An ultrathin sheet of ordered SiAs0.5P0.5 (Cm) (1 monolayer) was studied in PBE+D3(BJ), where its hole effective mass mh* harmonically averaged over directions equals 0.369 m_0.

Within DFT (r2SCAN), a (100) slab of ordered Hf0.5Ti0.5Ge0.5Si1.5 (~9 Å thick, indexed on the ordered crystal's axes) is found to have a density of electronic states g(E) within roughly 0.2 eV on either side of the Fermi level of 0.398 states/eV per atom.

Ga5InN6(10-10) surface (P31m) (slab thickness = 14.6 Å) was studied in PW91, where its computed band gap equals 1.57 eV.

HfO8SnZn4 (F-43m) was studied in DFT (r2SCAN), where its effective mass of electrons equals 0.25 m_0.

Within vdW-DF2, a sheet of GeSb2Te4 (R3m) (1 layer) (remark: doubtful) is found to have a CBM depth below vacuum of 4.19 eV.

ordered Mg0.5Zn0.5O(11-20) surface (P3m1) (slab thickness = 9.8 Å) was studied in HSE06@PBE, where its computed band gap equals 3.86 eV. Experimentally, Mg0.5Zn0.5O (alloy, P63mc) has a band gap of 4.5 eV (film).

Os2Zr(10-10) surface (P6_3/mmc) (slab thickness = 4.5 Å) was studied in DFT (PBEsol), where its E_surf equals 2.97 J/m².

Within DFT (PBE), a Bi dopant on an Y site (site 1 of 2) in AlLaO6Y2 (R3) (substitution level 1/6) (remark: doubtful: it includes the strain energy of another functional's geometry) is found to have an energy of substitution of 6.64 eV.

An ultrathin sheet of B6N5P was studied in r2SCANh, where its IP equals 5.78 eV.

α-germanium telluride (R3m) (+1.6% biaxial strain in the (0001) plane) was studied in DFT (PBEsol), where its lattice parameter a equals 4.230 Å and its lattice constant c equals 10.28 Å. Experiment gives unstrained GeTe (R3m) a = 4.16, c = 10.677 Å (powder XRD).

A (0001)-oriented surface of SnO2 (tin dioxide) (P3_221) (slab thickness = 8.4 Å) was studied in DFT (PBEsol), where its computed minimum vertical band gap equals 1.871 eV. Experiment gives SnO2 (P42/mnm) a band gap of 3.6 eV (n-type).

ordered Sr2Au2As0.5P0.5Bi (Imm2) was studied in PET-OMat-S (machine-learned potential), where its Γ-point frequency of the computational cell's topmost phonon branch equals 184.2 cm^-1 and its alloy formation enthalpy from the P-6m2 parent compounds Sr2Au2AsBi and Sr2Au2PBi equals -1.147 meV atom⁻¹.

Within DFT (PBEsol), a (10-10)-oriented surface of GaN (gallium nitride) (slab thickness = 5.5 Å) is found to have an average nearest-neighbour interatomic distance of 1.844 Å, a film thickness t from the outermost nuclear positions of 3.645 Å and a shortest interatomic distance d_min of 1.818 Å.

Within WC, a (0001) film of CdSnO3 (about 15 Å thick (on the ordered crystal's own axes), with Sr for the outermost Cd) is found to have an IP of 3.20 eV.

Within DFT (PBEsol), neutral Si on the Ge site (site 1 of 2) in ordered Ge0.5Si0.5C (P3m1) (-1% biaxial (0001) strain, 32-atom supercell, elemental reference states) is found to have an E_form of -1.38 eV.

Co2Fe2MnNiPdPt (R3m) was studied in DFT (PBE), where its volumetric mass density equals 10.30 g/cm3, its average nearest-neighbour interatomic distance equals 2.523 Å, its lattice parameter a equals 2.700 Å, its lattice constant c equals 49.37 Å, its average distance d_avg from Ni to the 12 nearest atoms equals 2.641 Å and its average distance d_avg from Mn to the 12 nearest atoms equals 2.659 Å.

An ultrathin sheet of beta-gallium selenide (2-layer) was studied in PBE+D3(BJ), where its computed band gap equals 1.52 eV. Experiment gives GaSe (P63/mmc) an optical gap of 3.3 eV (nanostructure, 1 layer, cathodoluminescence).

An ultrathin sheet of CPbSiTe (R3m) (1 monolayer) was studied in DFT-LDA (remark: doubtful), where its CBM depth below vacuum equals 4.02 eV.

An Ag dopant on a Ni site (site 2 of 2) in IrNi2PtSi4 (Pm) (substitution level 1/8) was studied in DFT-LDA, where its density of electronic states g(E) within roughly 0.4 eV on either side of the Fermi level equals 0.279 states/eV per atom.

A neutral vacancy on the Te sublattice (site 6 of 9) in BiSb5Te9 (P1) (pure-element reservoirs, 30-atom supercell) was studied in optB86b-vdW (remark: doubtful: it includes the strain energy of another functional's geometry), where its E_form equals 1.78 eV.

Within DFT-LDA, NbS4V (P-6m2) is found to have a density of electronic states g(E) within roughly 0.4 eV on either side of the Fermi level of 0.722 states/eV per atom and a largest atomic spin magnetic moment of 0.000 μB.

Within SevenNet-0 (machine-learned potential), PbS2Sn (P4/mmm) is found to have an incompressibility of 51 GPa.

Within DFT (PBE), Al3NiRu (I4mm) is found to have a lattice parameter a of 3.086 Å and a lattice constant c of 14.05 Å.

Within DFT (PBEsol), Zn substituting for Al (site 2 of 2) in Cu15Al4 (P4/mmm) (25% Zn) is found to have a density of electronic states g(E) within roughly 0.4 eV on either side of the Fermi level of 0.303 states/eV per atom.

BiGeSb3Te7 (P3m1) was studied in DFT (r2SCAN) (remark: doubtful: it includes the strain energy of another functional's geometry), where its E_form equals -0.14 eV per atom.

Within PW91, ordered In0.5Al0.5P0.5Sb0.5(11-20) surface (R3m) (slab thickness = 6.5 Å) is found to have an IP of 5.02 eV.

Within DFT (PBE), AlLaO6ScY (I-4) (remark: doubtful: it includes the strain energy of another functional's geometry) is found to have an alloy formation enthalpy from the I-42m parent compounds LaYAl2O6 and LaYSc2O6 of -2.403 meV atom⁻¹.

ordered Si0.875Ge0.125 (Cm) was studied in DFT-LDA, where its V/N equals 19.8 Å³ per atom.

A (001)-oriented surface of Si (silicon) (16.3 Å film with H-terminated surfaces) was studied in DFT (r2SCAN), where its computed band gap equals 1.12 eV. As measured, bulk Si (cubic, Fd-3m) has a band gap of 1.11 eV.

rhombohedral lanthanum gallate(11-20) surface (slab thickness = 11.1 Å) was studied in DFT (PBEsol), where its E_surf equals 1.09 J/m².

Within PBE+D3, a C dopant on a N site in ordered Ga0.25Al0.75N (P-43m) (with 25% carbon) is found to have a net magnetic moment of the simulation cell (spin only) of 0.995 μB and a largest atomic spin magnetic moment of 0.560 μB.

The (001) surface of GeSiO4 (P-421m) (5.6 Å film) was studied in DFT (PBEsol), where its average nearest-neighbour interatomic distance equals 1.702 Å, its film thickness t from the outermost nuclear positions equals 5.776 Å and its shortest interatomic distance d_min equals 1.680 Å.